DFT results

rocksalt YSe [Fm-3m] | r2SCAN | formation energy per atom: -2.02 eV/atom
10H-ZnS, started as P63mc (form 1) | MACE-MPA-0 (machine-learned potential) | formation energy per atom: -0.82 eV/atom [experiment: ZnS (F-43m): formation enthalpy -205.98 kJ/mol (298 K, more stable of two crystalline forms)]
V3MoO8 [C2/m] | rev-vdW-DF2 (remark: doubtful: it includes the strain energy of another functional's geometry) | formation energy per atom: -2.43 eV/atom
TiAu2CO [Amm2] | PBEsol | formation energy per atom: 0.29 eV/atom
Al3CoIr2 [C2/m] | PBEsol | formation energy per atom: -0.83 eV/atom
cubic BaTiO3 [Pm-3m] | SevenNet-0 (machine-learned potential) | formation energy per atom: -3.13 eV/atom [experiment: BaTiO3 (P4mm): formation enthalpy -1659.8 kJ/mol (298 K)]
Al16Mn7Zr6 [Fm-3m] | PBE | formation energy per atom: -0.36 eV/atom
NaBr [P6_3/mmc], started as P-62m | r2SCAN | formation energy per atom: -1.84 eV/atom [experiment: NaBr (Fm-3m): formation enthalpy -361 kJ/mol, or -1.871 eV/atom (compiled standard enthalpy)]